Nb4CN3 in R-3m, +4.5% shear strain between [0001] and [1-100] by DFT-PBEsol → electronic density of states near the Fermi level (within about 0.2 eV) 0.416 states/eV per atom, elastic strain energy 13.34 meV atom⁻¹, shear stress 8.544 GPa
InGaBi2 in P-4m2 by DFT-r2SCAN (remark: doubtful) → electronic density of states near the Fermi level (within about 0.2 eV) 0.058 states/eV per atom
Au by DFT-PBEsol → electronic density of states near the Fermi level (within about 0.2 eV) 0.284 states/eV per atom, average electron speed at the Fermi level 13.35 10⁵ m/s, VRH shear modulus G 23.89 GPa, VRH-averaged elastic modulus E 68.59 GPa, elastic stiffness c11 194.3 GPa, elastic stiffness c12 167.8 GPa [lab value: shear modulus 27 GPa, Young's modulus 81 GPa (fcc, 293 K), C11 186 GPa (single crystal, 298 K, adiabatic), C12 162.98 GPa (single crystal, 296.5 K)]
PtNiTe2 in P-3m1, -0.75% uniaxial strain along [1-100] by DFT (LDA) → electronic density of states near the Fermi level (within about 0.2 eV) 0.639 states/eV per atom